Calculated properties

beta-barium hexafluorozirconate, biaxial ε∥ = +1.5%, (001) plane by PBEsol -> average volume per atom 15.0 Å^3/atom; vs measured: unstrained BaZrF6 (Cmme): volume 15.02 Å³/atom (293 K, diffraction)
TiNbRu2 intermetallic [#63] by PET-OMat-S (machine-learned potential) -> average volume per atom 15.4 Å^3/atom